First-principles data

With GAM, we obtain for Ga6P2AsSb3 (space group P3m1) (+3.6% uniaxial strain along [0001], other dimensions held) (remark: without LO-TO splitting) a highest phonon wavenumber at q = 0 (without LO–TO splitting) of 317 cm^-1. With r²SCAN, we obtain for CrIr (space group Pmma, #51) (remark: without LO-TO splitting) a highest phonon wavenumber at q = 0 (without LO–TO splitting) of 275 cm^-1. With rVV10, we obtain for InBrCl2 (space group P1) (remark: without LO-TO splitting) a highest phonon wavenumber at q = 0 (without LO–TO splitting) of 258 cm^-1. Calculations on Ni2WCu (space group P4/mmm) with PBEsol (remark: without LO-TO splitting) yield a highest phonon wavenumber at q = 0 (without LO–TO splitting) of 273 cm^-1. Calculations on TiWRuC (space group P-6m2, #187) with PBEsol (remark: without LO-TO splitting) yield a highest phonon wavenumber at q = 0 (without LO–TO splitting) of 685 cm^-1. Calculations on Ir5Rh3 (space group P4/mmm) with SevenNet-l3i5 (machine-learned potential) (remark: without LO-TO splitting) yield a highest phonon wavenumber at q = 0 (without LO–TO splitting) of 191 cm^-1. With PBEsol, we obtain for MgTiAuZn (space group F-43m, #216) (remark: without LO-TO splitting) a highest phonon wavenumber at q = 0 (without LO–TO splitting) of 272 cm^-1. Calculations on TiHg (space group Pmma) (on the lattice of TiAu) with MACE-MPA-0 (machine-learned potential) (remark: without LO-TO splitting) yield a highest phonon wavenumber at q = 0 (without LO–TO splitting) of 246 cm^-1. In the lab, unstrained Ga2O3 (beta, monoclinic, C2/m) shows a highest zone-centre phonon of 767.3 cm⁻¹ (293 K, polarized micro-Raman). With PBEsol, we obtain for Rh2O3(II)-type gallium sesquioxide (+1% biaxial strain in the (100) plane) (remark: without LO-TO splitting) a highest phonon wavenumber at q = 0 (without LO–TO splitting) of 692 cm^-1. Calculations on ordered InP0.75As0.25 (space group P3m1, #156) (+1.6% uniaxial strain along [0001]) with HSE06 (remark: without LO-TO splitting) yield a highest phonon wavenumber at q = 0 (without LO–TO splitting) of 330 cm^-1. With PBEsol, we obtain for Al3P2As (space group C2/m, #12) (remark: without LO-TO splitting) a highest phonon wavenumber at q = 0 (without LO–TO splitting) of 454 cm^-1. Calculations on Y3O4Br (space group P4/mmm, #123) with PBEsol (remark: without LO-TO splitting) yield a highest phonon wavenumber at q = 0 (without LO–TO splitting) of 556 cm^-1. Calculations on Cr3Si-type V3Pt (+1.5% uniaxial strain along [110]) with PBEsol (remark: without LO-TO splitting) yield a highest phonon wavenumber at q = 0 (without LO–TO splitting) of 292 cm^-1. With PBEsol, we obtain for Ga2AlN3 (space group I-4m2, #119) (-2.25% biaxial strain in the (110) plane) (remark: without LO-TO splitting) a highest phonon wavenumber at q = 0 (without LO–TO splitting) of 746 cm^-1. With PBEsol, we obtain for TaCu2Al3 (space group P4/mmm, #123) (remark: without LO-TO splitting) a highest phonon wavenumber at q = 0 (without LO–TO splitting) of 324 cm^-1. Calculations on D03 Ta3W with HSE06 (remark: without LO-TO splitting) yield a highest phonon wavenumber at q = 0 (without LO–TO splitting) of 181 cm^-1. Calculations on Bi2Ti4O11 (space group C2/m) with r²SCAN (remark: without LO-TO splitting) yield a highest phonon wavenumber at q = 0 (without LO–TO splitting) of 898 cm^-1. With r²SCAN, we obtain for Mg5CdZn4Sn2 (space group I4/mmm) (remark: without LO-TO splitting) a highest phonon wavenumber at q = 0 (without LO–TO splitting) of 247 cm^-1. With MACE-MPA-0 (machine-learned potential), we obtain for Rh3Si (space group P4/mmm, #123) (remark: without LO-TO splitting) a highest phonon wavenumber at q = 0 (without LO–TO splitting) of 320 cm^-1. Calculations on Fe6TlGe (space group P4/mmm, #123) with MACE-MPA-0 (machine-learned potential) (remark: without LO-TO splitting) yield a highest phonon wavenumber at q = 0 (without LO–TO splitting) of 224 cm^-1. Calculations on Ti2InAlC (space group P4/mmm) with PET-OMAD-S (machine-learned potential) (remark: without LO-TO splitting) yield a highest phonon wavenumber at q = 0 (without LO–TO splitting) of 745 cm^-1. Calculations on AlB3As4 (space group R3m, #160) with PET-MAD-S 1.6 (machine-learned potential) (remark: without LO-TO splitting) yield a highest phonon wavenumber at q = 0 (without LO–TO splitting) of 670 cm^-1. Calculations on Na2PbSe2 (space group P-3m1, #164) with PBEsol (remark: without LO-TO splitting) yield a highest phonon wavenumber at q = 0 (without LO–TO splitting) of 196 cm^-1. Calculations on Mo4WRu3 (space group I4/mmm, #139) with SevenNet-l3i5 (machine-learned potential) (remark: without LO-TO splitting) yield a highest phonon wavenumber at q = 0 (without LO–TO splitting) of 211 cm^-1. Calculations on ordered Al0.5Ga0.5SbO4 (space group P2, #3) (+1% biaxial strain in the (001) plane, other dimensions held) with r²SCAN (remark: without LO-TO splitting) yield a highest phonon wavenumber at q = 0 (without LO–TO splitting) of 770 cm^-1. Calculations on CaCu2SiSe4 (space group I-42m) (on the lattice of CaCu2SiS4) with r²SCAN (remark: without LO-TO splitting) yield a highest phonon wavenumber at q = 0 (without LO–TO splitting) of 487 cm^-1. Calculations on Cs2NaRhCl6 (space group Fm-3m) with PET-OMat-S (machine-learned potential) (remark: without LO-TO splitting) yield a highest phonon wavenumber at q = 0 (without LO–TO splitting) of 292 cm^-1. With MACE-MPA-0 (machine-learned potential), we obtain for Sr2LaTaO6 (space group C2/m) (remark: without LO-TO splitting) a highest phonon wavenumber at q = 0 (without LO–TO splitting) of 728 cm^-1. Calculations on TlMnF6 (space group R-3) with r²SCAN (remark: without LO-TO splitting) yield a highest phonon wavenumber at q = 0 (without LO–TO splitting) of 495 cm^-1. Calculations on ZnSeF (space group C2) (+2.4% biaxial strain in the (001) plane, other dimensions held) with MACE-MPA-0+D3(BJ) (machine-learned potential) (remark: without LO-TO splitting) yield a highest phonon wavenumber at q = 0 (without LO–TO splitting) of 429 cm^-1. With r²SCAN, we obtain for RbLiMg3O4 (space group Cm) (remark: without LO-TO splitting) a highest phonon wavenumber at q = 0 (without LO–TO splitting) of 631 cm^-1. In experiments on CBrN (Pmmn) at ambient pressure, the highest zone-centre phonon is 2190 cm⁻¹ (polycrystal, 78 K, Raman). With r²SCAN+D3(BJ), we obtain for CBrN (space group Pmmn) (at 4 GPa) (remark: without LO-TO splitting) a highest phonon wavenumber at q = 0 (without LO–TO splitting) of 2257 cm^-1.